manganese tetraboride in #58, +2.25% [100] uniaxial strain | r2SCAN | atomic volume: 7.3 A^3/atom; vs observed: unstrained MnB4 (C2/m): volume = 7.33 Å³/atom (diffraction)
Pd2Au3NiIn3 in #189, P = 5 GPa | r2SCAN | atomic volume: 16.7 A^3/atom
carbon disulphide in #60, P = 0.5 GPa | HSE06+D3 | atomic volume: 27.2 A^3/atom
Sb2InSn in P4/mmm, -2% biaxial strain in the (001) plane | PET-OMAD-S (machine-learned potential) | atomic volume: 26.8 A^3/atom